- CoAgCaAs2 (I-4m2), -1.5% biaxial strain in the (110) plane: PET-OMat-S (machine-learned potential) (remark: not the ground state) volume per atom 18.8 Å³/atom
- HfTe2 (P-3m1): LDA volume per atom 27.7 Å³/atom
- Co6ZrGe6 (P6/mmm), +3% biaxial strain in the (0001) plane: PBE volume per atom 13.9 Å³/atom [lab value: unstrained Co6ZrGe6 (P6/mmm): volume = 13.32 Å³/atom (diffraction)]
- Lu2CdS4 (Fd-3m): r2SCAN volume per atom 24.3 Å³/atom [lab value: volume = 23.41 Å³/atom (diffraction)]